Si₃Bi₄ (space group P4̄3m, #215) by PET-OMat-S (machine-learned potential) -> K_0 36 GPa
NbAs (space group Cmcm, #63) by r2SCAN -> K_0 167 GPa; vs observed: NbAs (tetragonal, I41md): bulk modulus = 180 GPa (high-pressure XRD)
Fe₆GaIn (space group P4/mmm, #123) by r2SCAN -> K_0 140 GPa
Pt₄In₃Sn (space group I4/mmm, #139) by PET-OMAD-S (machine-learned potential) (remark: doubtful: this method may have relaxed the cell to another structure than the given one) -> K_0 144 GPa